DFT results

Compound & Symmetry & System & measured & Theory & Computed band gap E$_g$ [eV] \\
\hline
F$_2$Ge & P2$_1$2$_1$2$_1$ & - & - & DFT-LDA & 3.9 \\
MoS$_4$W & - & freestanding sheet, uniaxially strained by +2% along a shortest lattice vector, transverse dimensions unchanged & - & HSE06@PBE & 2.3 \\
Ruddlesden–Popper KLaO$_4$Ti & - & -1.6% biaxial strain parallel to (001) & unstrained KLaO4Ti (P4/nmm): band gap 4.09 eV (powder) & hybrid DFT (HSE06) & 4.1 \\
AsAu$_2$O$_8$Sb & C2 & - & - & HSEsol & 3.4 \\
Ge$_2$PbSn & P$\bar{4}$m2 & - & - & DFT (r2SCAN) & 0.0 \\
Nb$_2$Se$_5$ & I4/mmm & - & - & AM05 & 0.0 \\
BiNaS$_2$ & R$\bar{3}$m & under biaxial strain of -1.5% in the (0001) plane, other dimensions fixed & BiNaS2 (alloy, Fm-3m): band gap 1.4 eV (nanostructure, optical absorption) & DFT (PBE) & 1.5 \\
Ag$_3$Li$_3$Sn$_2$ & Pmm2 & -1% biaxial strain parallel to (001) & - & DFT (r2SCAN) & 0.0 \\
AlB2As3 & P-6m2 & - & - & r²SCAN+D3(BJ) & 0.0 \\
Cd$_2$HgTe$_3$ & C222$_1$ & - & - & HSE06@PBE & 0.7 \\
Pd2GeSi & P21/m & +2.25% biaxial strain in the (010) plane & - & DFT (r2SCAN) & 0.0 \\
C15 MgZn$_2$ & Fd$\bar{3}$m & - & MgZn2 (P63/mmc): band gap 0 eV (metallic, no gap) & revPBE & 0.0 \\
CdO$_2$Pb & Cm & in the SnCdO$_2$ lattice & - & HSE06@PBE & 2.0 \\
AlInN$_5$Sc$_3$ & R3m & +3% biaxial strain parallel to (0001) & - & DFT (PBEsol) & 0.6 \\
CuAu-ordered GaInSb$_2$ & P$\bar{4}$m2 & - & Ga0.5In0.5Sb (alloy, F-43m): band gap 0.34 eV & hybrid DFT (HSE06) & 0.2 \\
AlGaN$_4$Sc$_2$ & P4/mmm & - & - & hybrid DFT (HSE06) & 1.5 \\